Computed values

* trigonal Te [P3₁21, trigonal]: PBEsol lattice parameter a 4.314 Å, c-axis length 5.955 Å; vs experimental value: a = 4.457, c = 5.926 Å (hexagonal A8)
* monoclinic KCu₄AsS₄ [P2₁, monoclinic]: vdW-DF3-opt2 lattice parameter a 6.479 Å, unit-cell parameter b 6.367 Å, c-axis length 9.533 Å, angle β between lattice vectors a and c 102.37 deg
* orthorhombic Sr₂Bi₂O₅ [Pnma, orthorhombic]: PBE+D3 lattice parameter a 14.325 Å, unit-cell parameter b 6.195 Å, c-axis length 7.647 Å; vs experimental value: a = 14.307 Å (powder XRD, on the paper's own axes)
* monoclinic MgGa₂S₄ [C2/c, monoclinic]: revPBE lattice parameter a 13.273 Å, unit-cell parameter b 23.061 Å, c-axis length 6.521 Å, angle β between lattice vectors a and c 108.02 deg